Relaxed structures from a DFT study of interstitial Ni in MgO (Fm-3m)

They can include metastable forms and reference structures, such as a clean host or a free molecule. Learned potentials proposed many of the starting structures, and made any amorphous part.

A periodic cell (Mg39NiO39, charge +4), relaxed in DD-RSH-CAM with forces of up to 0.12 eV/Å left:
79
Lattice="-6.306 4.204 6.306 -6.306 -6.306 4.204 6.306 4.204 6.306" pbc="T T T"
Mg -1.989 0.007 2.024
O 0.04 -0.028 2.15
O -2.113 -2.061 2.16
Ni -3.149 2.076 3.15
O -2.306 0.571 4.015
Mg -4.212 -4.278 4.204
Mg -2.124 -2.25 4.205
O -4.152 -2.067 4.183
Mg 0.182 -0.042 4.202
Mg 2.194 2.09 4.19
Mg -4.304 0.004 4.306
O 0.244 2.08 4.261
O -4.412 2.081 4.383
Mg -1.511 2.08 4.756
O -2.135 -2.055 6.238
Mg -6.195 -4.233 6.29
O -4.172 -4.233 6.29
O -6.26 -2.128 6.305
Mg -4.179 -2.108 6.281
Mg -6.329 -0.017 6.305
O -4.192 -0.005 6.323
O 0.021 -0.012 6.278
O -6.347 2.082 6.339
Mg -6.299 4.178 6.308
O -4.199 4.161 6.318
O 0.003 4.176 6.304
O 4.214 4.194 6.297
Mg -2.129 0.003 6.448
Mg -4.235 2.082 6.38
O 2.177 2.146 6.417
O -2.025 2.085 6.513
Mg 0.198 2.123 6.506
Mg -2.158 4.156 6.453
O -8.605 -2.713 8.209
Mg -6.133 -2.135 8.341
Mg -4.202 -0.015 8.346
Mg -8.441 0.074 8.341
O -4.145 -2.118 8.37
Mg -2.093 -2.114 8.412
O -6.402 -0.083 8.351
O -2.066 -0.022 8.424
Mg 0.013 -0.045 8.424
Mg -6.303 2.1 8.399
O -4.225 2.074 8.401
Mg -4.199 4.164 8.411
Mg 2.149 1.985 8.481
Mg -2.09 2.069 8.476
O 0.111 2.136 8.471
O -2.144 4.169 8.455
Mg -0.15 4.189 8.482
O 2.295 4.753 8.596
Mg -6.489 -0.076 10.314
O -4.271 -0.034 10.306
Mg -4.134 -2.102 10.379
O -8.468 -0.096 10.403
Mg -2.054 -0.03 10.439
Mg -4.161 2.048 10.385
O 0.057 -0.032 10.483
O -6.317 2.066 10.541
O -2.096 2.057 10.499
Mg 0.037 2.067 10.518
Mg -2.11 4.158 10.541
O -0.031 4.178 10.519
O -2.12 6.284 10.533
Mg -0.101 6.285 10.533
O -4.154 4.108 10.585
Mg -4.787 -0.022 12.062
O -1.888 -0.026 12.429
Mg -1.99 2.048 12.515
Mg -8.488 -0.039 12.639
O -6.541 -0.029 12.558
Mg -6.464 2.095 12.618
O -2.137 4.119 12.641
Mg -4.165 4.291 12.619
Mg -2.078 6.327 12.617
O -4.008 1.511 12.782
O -6.333 2.083 14.673
O -4.179 4.114 14.663
Mg -4.304 2.046 14.791

A periodic cell (Mg39NiO39, charge +4), relaxed in DD-RSH-CAM with forces of up to 0.12 eV/Å left:
79
Lattice="-6.306 4.204 6.306 -6.306 -6.306 4.204 6.306 4.204 6.306" pbc="T T T"
Mg -1.949 -0.028 1.983
O 0.045 -0.031 2.145
O -2.109 -2.08 2.15
O -2.308 0.445 4.008
Mg -4.211 -4.268 4.211
Mg -2.122 -2.252 4.198
O -4.16 -2.076 4.187
Mg 0.203 -0.055 4.197
Mg 2.184 2.075 4.188
Mg -4.345 -0.026 4.346
O 0.216 2.057 4.252
O -4.417 2.098 4.397
Mg -1.544 2.11 4.726
O -2.123 -2.063 6.245
Mg -6.186 -4.227 6.283
O -4.17 -4.234 6.291
O -6.26 -2.118 6.293
Mg -4.182 -2.119 6.291
Mg -6.332 -0.01 6.317
O -4.19 -0.007 6.333
O 0.003 -0.011 6.268
O -6.345 2.081 6.34
Mg -6.292 4.175 6.296
O -4.209 4.165 6.319
O 0.033 4.167 6.335
O 4.205 4.186 6.293
Mg -4.241 2.084 6.397
O 2.172 2.127 6.403
Mg -2.164 4.163 6.389
Mg -2.125 -0.017 6.48
O -2.039 2.063 6.486
Mg 0.193 2.099 6.491
Ni -9.448 -4.137 7.362
O -8.492 -2.499 8.31
Mg -6.191 -2.132 8.336
O -4.163 -2.127 8.361
Mg -2.09 -2.125 8.409
O -6.383 -0.077 8.368
Mg -8.437 -0.002 8.352
Mg -4.221 -0.021 8.364
O -2.078 -0.026 8.432
Mg 0.006 -0.039 8.43
Mg -6.304 2.079 8.41
O -4.222 2.065 8.42
Mg -4.193 4.162 8.402
O -2.152 4.162 8.426
Mg 2.157 1.964 8.473
Mg -2.105 2.067 8.468
O 0.102 2.127 8.463
Mg -0.188 4.169 8.461
O 2.322 4.653 8.628
Mg -4.148 -2.13 10.336
Mg -6.469 -0.076 10.341
O -4.255 -0.058 10.344
O -8.458 -0.088 10.425
Mg -2.057 -0.028 10.434
Mg -4.158 2.057 10.428
O 0.053 -0.032 10.484
O -6.324 2.069 10.533
O -2.09 2.064 10.492
Mg 0.027 2.062 10.512
Mg -2.114 4.167 10.527
O -0.037 4.182 10.508
O -2.122 6.285 10.522
Mg -0.108 6.29 10.533
O -4.149 4.122 10.569
Mg -4.745 0.017 12.106
O -1.873 -0.011 12.424
Mg -1.994 2.094 12.513
Mg -8.477 -0.039 12.62
O -6.508 -0.05 12.565
Mg -6.422 2.105 12.616
O -2.122 4.139 12.631
Mg -4.161 4.225 12.62
Mg -2.086 6.297 12.621
O -4.094 1.713 12.705
O -6.336 2.086 14.682
O -4.191 4.127 14.676
Mg -4.301 2.092 14.788
